Computed values

CoNi2Cu (space group P4/mmm); HSE06; D(E) averaged from about 0.2 eV below to about 0.2 eV above EF: 0.291 states/eV per atom; spin polarisation of the electronic states near the Fermi level: -35.76 %; maximum site-projected spin moment: 2.268 μ_B
SrLa (space group P-3m1), fixed CaLa cell; PBEsol; D(E) averaged from about 0.2 eV below to about 0.2 eV above EF: 1.361 states/eV per atom; directionally averaged bare plasma frequency: 2.870 eV; basal-plane Drude plasma energy ħω_p: 2.913 eV; unscreened plasma frequency along c: 2.782 eV; orientationally averaged ρλ figure of merit: 19.20 10⁻¹⁶ Ω m²; ρλ figure of merit for basal-plane transport: 19.28 10⁻¹⁶ Ω m²
WCu2Al (space group P4mm); rSCAN; D(E) averaged from about 0.2 eV below to about 0.2 eV above EF: 0.362 states/eV per atom; mean Fermi velocity ⟨vF⟩: 5.497 10⁵ m/s
Nb3Au2 (space group I4/mmm), +3% uniaxial strain along [100]; r2SCAN+D3(BJ); D(E) averaged from about 0.2 eV below to about 0.2 eV above EF: 0.637 states/eV per atom; E(ε) − E(0): 6.317 meV atom⁻¹; longitudinal stress in uniaxial tension (+) or compression (−): 3.817 GPa
yttrium monocarbide (space group R-3m), fixed YB cell; r2SCAN; D(E) averaged from about 0.2 eV below to about 0.2 eV above EF: 0.480 states/eV per atom; mean Fermi velocity ⟨vF⟩: 4.379 10⁵ m/s; directionally averaged bare plasma frequency: 4.623 eV; basal-plane Drude plasma energy ħω_p: 5.516 eV; unscreened plasma frequency along c: 1.808 eV; orientationally averaged ρλ figure of merit: 13.18 10⁻¹⁶ Ω m²
Ti2V (space group Cmcm); HSEsol+SOC (remark: doubtful: the k-mesh, or the interpolation on it, may be too coarse); D(E) averaged from about 0.2 eV below to about 0.2 eV above EF: 0.744 states/eV per atom
ScCo2Sn (space group Fm-3m), pressure: 20 GPa; optB88-vdW+SOC; D(E) averaged from about 0.2 eV below to about 0.2 eV above EF: 0.395 states/eV per atom; maximum site-projected spin moment: 0.574 μ_B; largest magnitude of the atomic orbital moment μL: 0.023 μ_B; vs measured: ScCo2Sn (Fm-3m) at ambient pressure: ordered moment 0.55 μB (for Co, magnetization at 5 K)
zirconium monophosphide (space group R3m); HSE06; D(E) averaged from about 0.2 eV below to about 0.2 eV above EF: 0.165 states/eV per atom; mean Fermi velocity ⟨vF⟩: 3.599 10⁵ m/s
HfMnAu4 (space group C2/m); LDA (VWN); D(E) averaged from about 0.2 eV below to about 0.2 eV above EF: 0.394 states/eV per atom; spin polarisation of the electronic states near the Fermi level: 25.52 %; maximum site-projected spin moment: 3.978 μ_B
NbPd2 (space group Immm), ε_biax = -1% in the (100) plane; rVV10; D(E) averaged from about 0.2 eV below to about 0.2 eV above EF: 0.658 states/eV per atom; mean Fermi velocity ⟨vF⟩: 4.933 10⁵ m/s; E(ε) − E(0): 3.215 meV atom⁻¹; average in-plane stress (tensile positive): -3.043 GPa
Cu2HgPbSe4 (space group I-42m); optPBE-vdW; D(E) averaged from about 0.2 eV below to about 0.2 eV above EF: 0.372 states/eV per atom
HfTiRuN3 (space group I4mm), fixed HfTiNbN3 cell; r2SCAN; D(E) averaged from about 0.2 eV below to about 0.2 eV above EF: 0.268 states/eV per atom; directionally averaged bare plasma frequency: 4.681 eV; basal-plane Drude plasma energy ħω_p: 5.536 eV; unscreened plasma frequency along c: 2.107 eV; orientationally averaged ρλ figure of merit: 14.89 10⁻¹⁶ Ω m²; ρλ figure of merit for basal-plane transport: 10.75 10⁻¹⁶ Ω m²
Zr2Mo2C3Si (space group Imm2); rev-vdW-DF2; D(E) averaged from about 0.2 eV below to about 0.2 eV above EF: 0.547 states/eV per atom
NiZnAs (space group P4/nmm); HSE06; D(E) averaged from about 0.2 eV below to about 0.2 eV above EF: 0.296 states/eV per atom
WReS3Te (space group P3m1), [0001], [1-100] shear strain component = +1.12%; r2SCAN+D3(BJ); D(E) averaged from about 0.2 eV below to about 0.2 eV above EF: 0.382 states/eV per atom; E(ε) − E(0): 0.107 meV atom⁻¹; σ_shear: 0.158 GPa
LuAu2Si2 (space group I4/mmm); TM; D(E) averaged from about 0.2 eV below to about 0.2 eV above EF: 0.208 states/eV per atom
Ti4AsSbBi2 (space group P2/m); TM; D(E) averaged from about 0.2 eV below to about 0.2 eV above EF: 0.674 states/eV per atom
Ti2VC2 (space group R-3m); r2SCAN; D(E) averaged from about 0.2 eV below to about 0.2 eV above EF: 0.740 states/eV per atom; directionally averaged bare plasma frequency: 3.701 eV; basal-plane Drude plasma energy ħω_p: 3.793 eV; unscreened plasma frequency along c: 3.509 eV; orientationally averaged ρλ figure of merit: 10.99 10⁻¹⁶ Ω m²; ρλ figure of merit for basal-plane transport: 9.982 10⁻¹⁶ Ω m²
fct CoPt, uniaxial [001] strain of +1%; PBEsol; D(E) averaged from about 0.2 eV below to about 0.2 eV above EF: 1.076 states/eV per atom; mean Fermi velocity ⟨vF⟩: 4.005 10⁵ m/s; spin polarisation of the electronic states near the Fermi level: -61.53 %; maximum site-projected spin moment: 1.869 μ_B; E(ε) − E(0): 0.971 meV atom⁻¹; longitudinal stress in uniaxial tension (+) or compression (−): 2.379 GPa; vs measured: CoPt (P4/mmm): ordered moment 1.7 μB (for Co, on a powder)
Mo2RuNi (space group Cmmm); BLYP; D(E) averaged from about 0.2 eV below to about 0.2 eV above EF: 0.833 states/eV per atom; mean Fermi velocity ⟨vF⟩: 4.000 10⁵ m/s; energy difference ΔE with respect to the P4/mmm phase: 43.03 meV atom⁻¹
Ca2RhAuN (space group P4/mmm); r2SCAN; D(E) averaged from about 0.2 eV below to about 0.2 eV above EF: 0.370 states/eV per atom; directionally averaged bare plasma frequency: 4.955 eV; basal-plane Drude plasma energy ħω_p: 2.832 eV; unscreened plasma frequency along c: 7.590 eV; orientationally averaged ρλ figure of merit: 14.65 10⁻¹⁶ Ω m²; ρλ figure of merit for basal-plane transport: 39.70 10⁻¹⁶ Ω m²
Ta3V2CN4 (space group P-6m2); HSE06; D(E) averaged from about 0.2 eV below to about 0.2 eV above EF: 0.250 states/eV per atom
TiP-type zirconium monoarsenide, pressure: 10 GPa; SCAN; D(E) averaged from about 0.2 eV below to about 0.2 eV above EF: 0.268 states/eV per atom
WCu4Al3 (space group P4/mmm); optB88-vdW; D(E) averaged from about 0.2 eV below to about 0.2 eV above EF: 0.299 states/eV per atom